Simulation summary

| Crystal | Space group | Case | Theory | Remark | Result | expt. |
|---|---|---|---|---|---|---|
| CdZn$_{7}$S$_{7}$Se | P3m1, #156 | - | mTASK | - | E$_{onset}$ (α = 10 μm⁻¹) 4.611 eV; reflectivity at 589 nm 14.27 %; refractive index n (λ = 589 nm) 2.214; extinction coefficient at 589 nm 0.000; refractive index n (λ = 193 nm) 2.797; extinction coefficient at 193 nm 0.925 | - |
| AgBGeSe$_{4}$ | I$\bar{4}$, #82 | - | DD-RSH-CAM | - | E$_{onset}$ (α = 10 μm⁻¹) 2.847 eV; reflectivity at 589 nm 24.88 %; refractive index n (λ = 589 nm) 2.991; extinction coefficient at 589 nm 0.000; refractive index n (λ = 193 nm) 2.310; extinction coefficient at 193 nm 1.747 | - |
| Ba$_{2}$ZnF$_{6}$ | I4/mmm, #139 | - | HSE | - | E$_{onset}$ (α = 10 μm⁻¹) 8.617 eV; reflectivity at 589 nm 4.230 %; refractive index n (λ = 589 nm) 1.518; extinction coefficient at 589 nm 0.000; refractive index n (λ = 193 nm) 1.621; extinction coefficient at 193 nm 0.000 | - |
| zircon-type ScVO4 | I41/amd | - | HSE | - | E$_{onset}$ (α = 10 μm⁻¹) 5.208 eV; reflectivity at 589 nm 12.96 %; refractive index n (λ = 589 nm) 2.125; extinction coefficient at 589 nm 0.000; refractive index n (λ = 193 nm) 2.517; extinction coefficient at 193 nm 1.090 | - |
| Pb5Ge3O8 | I4mm | - | mBJ | - | E$_{onset}$ (α = 10 μm⁻¹) 3.091 eV; reflectivity at 589 nm 20.68 %; refractive index n (λ = 589 nm) 2.667; extinction coefficient at 589 nm 0.032; refractive index n (λ = 193 nm) 1.664; extinction coefficient at 193 nm 1.530 | - |
| Ca$_{3}$PSb | Pmmn, #59 | - | HSE | - | E$_{onset}$ (α = 10 μm⁻¹) 2.261 eV; reflectivity at 589 nm 31.90 %; refractive index n (λ = 589 nm) 3.587; extinction coefficient at 589 nm 0.169; refractive index n (λ = 193 nm) 1.448; extinction coefficient at 193 nm 2.051 | - |
| Te$_{2}$O$_{2}$SeS | Pm, #6 | (001)-plane biaxial strain: -1% | HSE06+D3 | - | E$_{onset}$ (α = 10 μm⁻¹) 3.237 eV; reflectivity at 589 nm 24.63 %; refractive index n (λ = 589 nm) 2.971; extinction coefficient at 589 nm 0.000; refractive index n (λ = 193 nm) 1.596; extinction coefficient at 193 nm 1.950 | - |
| Cd3HgS4 | Amm2 | +1.5% biaxial strain in the (010) plane, other dimensions held | HSE | - | E$_{onset}$ (α = 10 μm⁻¹) 3.140 eV; reflectivity at 589 nm 18.96 %; refractive index n (λ = 589 nm) 2.503; extinction coefficient at 589 nm 0.289; refractive index n (λ = 193 nm) 2.248; extinction coefficient at 193 nm 1.226 | - |
| Ag3PO4 | P-43n | +1.6% uniaxial strain along [001] | HSE | - | E$_{onset}$ (α = 10 μm⁻¹) 5.171 eV; reflectivity at 589 nm 8.656 %; refractive index n (λ = 589 nm) 1.834; extinction coefficient at 589 nm 0.009; refractive index n (λ = 193 nm) 2.163; extinction coefficient at 193 nm 0.459 | unstrained Ag3PO4 (P-43n): refractive index = 1.975 (powder, at 589 nm, grain immersion in index oils) |
| normal spinel MgAl$_{2}$O$_{4}$ | - | under uniaxial strain of +1.5% in the [111] direction | HSE | doubtful: the k-mesh, or the interpolation on it, may be too coarse | E$_{onset}$ (α = 10 μm⁻¹) 7.399 eV | - |
| PbSiO$_{3}$ | Pmmn, #59 | - | r2SCAN+rVV10 | - | E$_{onset}$ (α = 10 μm⁻¹) 4.353 eV; reflectivity at 589 nm 13.45 %; refractive index n (λ = 589 nm) 2.158; extinction coefficient at 589 nm 0.000; refractive index n (λ = 193 nm) 2.143; extinction coefficient at 193 nm 0.986 | PbSiO3 (monoclinic): refractive index = 1.961 (at 589 nm, single value) |
| Sr$_{3}$Sn$_{2}$GeF$_{18}$ | R32, #155 | - | r²SCAN | - | E$_{onset}$ (α = 10 μm⁻¹) 7.399 eV; reflectivity at 589 nm 2.941 %; refractive index n (λ = 589 nm) 1.414; extinction coefficient at 589 nm 0.000; refractive index n (λ = 193 nm) 1.554; extinction coefficient at 193 nm 0.000 | - |
| BNH5I | Cmc21 | - | rev-vdW-DF2 | - | E$_{onset}$ (α = 10 μm⁻¹) 4.820 eV; reflectivity at 589 nm 10.14 %; refractive index n (λ = 589 nm) 1.935; extinction coefficient at 589 nm 0.000; refractive index n (λ = 193 nm) 2.808; extinction coefficient at 193 nm 1.446 | - |
| Cu$_{2}$SiSe$_{3}$ | Cc, #9 | (100)-plane biaxial strain: +4.5% | GGA-PBEsol | - | E$_{onset}$ (α = 10 μm⁻¹) 0.875 eV; reflectivity at 589 nm 32.12 %; refractive index n (λ = 589 nm) 3.167; extinction coefficient at 589 nm 1.140; refractive index n (λ = 193 nm) 2.077; extinction coefficient at 193 nm 2.039 | - |
| In4GaP3As2 | Imm2 | - | GGA-PBEsol | - | E$_{onset}$ (α = 10 μm⁻¹) 1.762 eV; reflectivity at 589 nm 42.01 %; refractive index n (λ = 589 nm) 4.316; extinction coefficient at 589 nm 1.229; refractive index n (λ = 193 nm) 1.083; extinction coefficient at 193 nm 2.481 | - |
| Sr$_{3}$MoO$_{6}$ | C2/m, #12 | - | HSE | - | E$_{onset}$ (α = 10 μm⁻¹) 4.306 eV; reflectivity at 589 nm 12.37 %; refractive index n (λ = 589 nm) 2.085; extinction coefficient at 589 nm 0.000; refractive index n (λ = 193 nm) 1.657; extinction coefficient at 193 nm 0.582 | - |
| Rb$_{2}$Na$_{2}$Cu$_{2}$SbP | Pm, #6 | - | GGA-PBEsol | - | E$_{onset}$ (α = 10 μm⁻¹) 1.766 eV; reflectivity at 589 nm 36.52 %; refractive index n (λ = 589 nm) 3.740; extinction coefficient at 589 nm 1.049; refractive index n (λ = 193 nm) 0.875; extinction coefficient at 193 nm 1.416 | - |
| CaZrO$_{3}$ | Amm2, #38 | using the PbZrO$_{3}$ cell parameters | r²SCAN | - | E$_{onset}$ (α = 10 μm⁻¹) 5.069 eV; reflectivity at 589 nm 12.02 %; refractive index n (λ = 589 nm) 2.061; extinction coefficient at 589 nm 0.000; refractive index n (λ = 193 nm) 2.624; extinction coefficient at 193 nm 1.416 | unstrained CaZrO3 (orthorhombic perovskite, Pnma): refractive index = 2.05 (at 589 nm, least principal value) |
| titanite-type CaGe$_{2}$O$_{5}$ | C2/c, #15 | at 12 gigapascals | GGA-PBEsol | - | E$_{onset}$ (α = 10 μm⁻¹) 4.860 eV; reflectivity at 589 nm 11.54 %; refractive index n (λ = 589 nm) 2.029; extinction coefficient at 589 nm 0.000; refractive index n (λ = 193 nm) 2.369; extinction coefficient at 193 nm 0.468 | - |
| S | P$\bar{1}$, #2 | at 1 gigapascals | TM | - | E$_{onset}$ (α = 10 μm⁻¹) 2.637 eV; reflectivity at 589 nm 23.74 %; refractive index n (λ = 589 nm) 2.901; extinction coefficient at 589 nm 0.008; refractive index n (λ = 193 nm) 2.009; extinction coefficient at 193 nm 0.931 | S (Fddd) at ambient pressure: refractive index = 2.038 (native sulphur) |
| K$_{5}$H$_{4}$Cl | R$\bar{3}$m, #166 | - | WC | - | E$_{onset}$ (α = 10 μm⁻¹) 3.585 eV; reflectivity at 589 nm 7.632 %; refractive index n (λ = 589 nm) 1.763; extinction coefficient at 589 nm 0.000; refractive index n (λ = 193 nm) 1.300; extinction coefficient at 193 nm 0.366 | - |
| Rb$_{2}$Ag$_{2}$HfSe$_{4}$ | C222, #21 | - | r²SCAN | - | E$_{onset}$ (α = 10 μm⁻¹) 3.127 eV; reflectivity at 589 nm 18.54 %; refractive index n (λ = 589 nm) 2.512; extinction coefficient at 589 nm 0.000; refractive index n (λ = 193 nm) 2.022; extinction coefficient at 193 nm 1.100 | - |
| Ca$_{3}$Mg$_{2}$Cu$_{2}$P$_{4}$ | P$\bar{3}$m1, #164 | - | GW (G0W0@HSE06) | - | E$_{onset}$ (α = 10 μm⁻¹) 2.730 eV; reflectivity at 589 nm 29.70 %; refractive index n (λ = 589 nm) 3.395; extinction coefficient at 589 nm 0.006; refractive index n (λ = 193 nm) 2.090; extinction coefficient at 193 nm 2.220 | - |
| Rb$_{3}$RhH$_{6}$ | Fm$\bar{3}$m, #225 | at 3 gigapascals | mBJ | - | E$_{onset}$ (α = 10 μm⁻¹) 5.358 eV; reflectivity at 589 nm 8.413 %; refractive index n (λ = 589 nm) 1.817; extinction coefficient at 589 nm 0.000; refractive index n (λ = 193 nm) 1.820; extinction coefficient at 193 nm 1.259 | - |
| Ba$_{3}$SnO$_{4}$ | Amm2, #38 | - | r²SCAN | - | E$_{onset}$ (α = 10 μm⁻¹) 3.053 eV; reflectivity at 589 nm 16.23 %; refractive index n (λ = 589 nm) 2.349; extinction coefficient at 589 nm 0.000; refractive index n (λ = 193 nm) 2.087; extinction coefficient at 193 nm 0.902 | - |
| Rb$_{2}$InBiCl$_{6}$ | Fm$\bar{3}$m, #225 | - | HSE | - | E$_{onset}$ (α = 10 μm⁻¹) 2.737 eV; reflectivity at 589 nm 15.02 %; refractive index n (λ = 589 nm) 2.224; extinction coefficient at 589 nm 0.273; refractive index n (λ = 193 nm) 1.746; extinction coefficient at 193 nm 0.811 | - |
| Cu$_{2}$AlBS$_{4}$ | P1, #1 | - | r²SCAN | - | E$_{onset}$ (α = 10 μm⁻¹) 2.563 eV; reflectivity at 589 nm 25.25 %; refractive index n (λ = 589 nm) 2.993; extinction coefficient at 589 nm 0.272; refractive index n (λ = 193 nm) 2.495; extinction coefficient at 193 nm 1.557 | - |
| AuRhO$_{2}$ | R$\bar{3}$m, #166 | under +3.6% shear between [1$\bar{1}$00] and [0001] | r²SCAN | - | E$_{onset}$ (α = 10 μm⁻¹) 1.538 eV; reflectivity at 589 nm 41.41 %; refractive index n (λ = 589 nm) 3.587; extinction coefficient at 589 nm 1.856; refractive index n (λ = 193 nm) 1.829; extinction coefficient at 193 nm 1.214 | - |
| Pd$_{2}$GeS$_{6}$ | C2/m, #12 | - | DFT-LDA | - | E$_{onset}$ (α = 10 μm⁻¹) 1.169 eV; reflectivity at 589 nm 52.32 %; refractive index n (λ = 589 nm) 4.014; extinction coefficient at 589 nm 2.922; refractive index n (λ = 193 nm) 2.046; extinction coefficient at 193 nm 1.557 | - |
| AlAsSiS | P3m1, #156 | - | r2SCAN+D3(BJ) | - | E$_{onset}$ (α = 10 μm⁻¹) 2.892 eV; reflectivity at 589 nm 26.70 %; refractive index n (λ = 589 nm) 3.138; extinction coefficient at 589 nm 0.001; refractive index n (λ = 193 nm) 2.554; extinction coefficient at 193 nm 2.171 | - |
| HfTiFe3P2 | R3m | - | HSE | - | E$_{onset}$ (α = 10 μm⁻¹) 2.216 eV; reflectivity at 589 nm 46.44 %; refractive index n (λ = 589 nm) 5.263; extinction coefficient at 589 nm 0.287; refractive index n (λ = 193 nm) 2.038; extinction coefficient at 193 nm 2.540 | - |
| SnO | Pca2$_{1}$, #29 | under uniaxial strain of +1.5% in the [100] direction | HSE | - | E$_{onset}$ (α = 10 μm⁻¹) 3.346 eV; reflectivity at 589 nm 20.54 %; refractive index n (λ = 589 nm) 2.658; extinction coefficient at 589 nm 0.000; refractive index n (λ = 193 nm) 1.559; extinction coefficient at 193 nm 1.345 | unstrained SnO (P4/nmm): refractive index = 2.78 (at 589 nm) |